MgHg4SeTe4 (Imm2), (100) surface, 4.6 Å film by AM05 -> surface energy per unit area 0.17 J m-2
monoclinic ordered CsI1.5Br0.5 (Cm) by PET-OMAD-S (machine-learned potential) -> cell volume per atom 51.8 Å3/atom
Ta2Mo3 (R-3m), (0001) surface, 13.9 Å film by DFT-HSE06 -> computed band gap 0.00 eV
CaAl2Se4 (I422), (100) surface, 14.9 Å film by SCAN (remark: doubtful: it includes the strain energy of another functional's geometry) -> surface energy per unit area 0.20 J m-2
monoclinic silver(I) carbonate (P21/m), substitutional Ge impurity at the C site, 1 in 6 by DFT-HSE06 (remark: doubtful: it includes the strain energy of another functional's geometry) -> energy of substitution 0.24 eV
orthorhombic Rh2Sb (Pnma), (100)-oriented surface, 11.4 Å film by r2SCAN+D3(BJ)-ATM -> workfunction 4.41 eV
NdNiSb2 (P4/nmm) by DFT-r2SCAN -> net magnetic moment μ 0.89 Bohr magnetons per atom
triclinic ZnSr2GeN (P-1) by DFT-r2SCAN -> electronic density of states near the Fermi level (within about 0.4 eV) 0.524 states/eV per atom
monoclinic MoMgF5 (C2/c), neutral F vacancy (site 1 of 3), 28-atom cell by GW (G₀W₀@r2SCAN) (remark: not the ground state; doubtful: the run may have ended in a false, metastable or unconverged electronic or spin state) -> computed width of the largest electronic gap close to EF 2.957 eV, computed HOMO-LUMO energy gap ΔEHL 2.957 eV
tetragonal GaAu2LaSi (P4/nmm), (100)-oriented surface, 10.8 Å film by DFT-HSE06 (remark: doubtful: it includes the strain energy of another functional's geometry) -> surface energy per unit area 1.19 J m-2
ZrMgSb, (100)-cut slab, about 11 Å thick (on the ordered crystal's own axes), with In for the outermost Mg by DFT-HSE06 -> computed band gap 0.00 eV
tetragonal CdNa2SiSe4 (I-42m), neutral Cu in an interstitial position, 32-atom cell by DFT-r2SCAN -> max. displacement of host atoms 1.159 Å
YLF (yttrium lithium fluoride) by SevenNet-l3i5+D3(BJ) (machine-learned potential) -> cell volume per atom 12.2 Å3/atom [measured: volume = 11.93 Å³/atom (diffraction)]
cubic calcium metasilicate perovskite, substitutional Sb impurity at the Ca site, 1 in 8 by DFT-r2SCAN (remark: doubtful: the cell's symmetry or starting geometry may have kept it from a lower structure) -> average bond length at the dopant site (12 nearest neighbors) 2.592 Å
tetragonal NiFe8 (I4/mmm) by DFT-PBEsol -> net magnetic moment μ 2.17 Bohr magnetons per atom
tetragonal CaRb2Cl2I2 (I4/mmm) by optB88-vdW -> average electron effective mass 0.33 m_e